{"compound": "Heusler Co₂MnGa", "system": "+1.5% axial strain in the [110] direction", "method": "PBEsol", "net magnetic moment [μB per atom]": 1.02, "experimental value": "unstrained Co2MnGa (L21 full Heusler (Cu2MnAl type), Fm-3m): saturation moment per atom 1.012 μB (magnetometry)"}
{"compound": "CrMnB₈", "space_group": "C2/m, no. 12", "system": "biaxially strained by +1.5% in the (001) plane", "method": "LDA", "net magnetic moment [μB per atom]": 0.05}
{"compound": "CsKMoF6", "space_group": "F-43m", "system": "+2.4% uniaxial strain along [111]", "method": "LDA", "net magnetic moment [μB per atom]": 0.22}
{"compound": "SrSnCrNbO₆", "space_group": "F4̄3m, no. 216", "method": "PBE+U", "remark": "not the ground state", "net magnetic moment [μB per atom]": 0.30}
{"compound": "Ag₃MnI₆O₁₈", "space_group": "P1̄, no. 2", "method": "PBE+U", "net magnetic moment [μB per atom]": 0.14}
{"compound": "Ge₂VSbS₅", "space_group": "P3m1, no. 156", "method": "rev-vdW-DF2", "net magnetic moment [μB per atom]": 0.22}
{"compound": "FeCoB₂", "space_group": "P2₁/m, no. 11", "method": "r2SCAN", "remark": "doubtful", "net magnetic moment [μB per atom]": 0.00}
{"compound": "Bi2FeAlO6", "space_group": "R3", "system": "+2% biaxial strain in the (0001) plane", "method": "HSE06", "remark": "not the ground state", "net magnetic moment [μB per atom]": 0.50}
{"compound": "MnVN₂Br₂", "space_group": "P6̄m2, no. 187", "system": "biaxially strained by -0.75% in the (0001) plane", "method": "r2SCAN", "net magnetic moment [μB per atom]": 0.97}
{"compound": "Sc₃V₃Tl₂C₂", "space_group": "P4̄m2, no. 115", "system": "biaxially strained by +1% in the (110) plane", "method": "PBEsol", "net magnetic moment [μB per atom]": 0.29}
{"compound": "Ca4Co4GeSi2", "space_group": "Cmcm", "method": "PBE", "net magnetic moment [μB per atom]": 0.00}
{"compound": "L12 VPt₃", "method": "r2SCAN", "net magnetic moment [μB per atom]": 0.34, "experimental value": "saturation moment per atom 0.0253 μB (Cu3Au type, atomically ordered)"}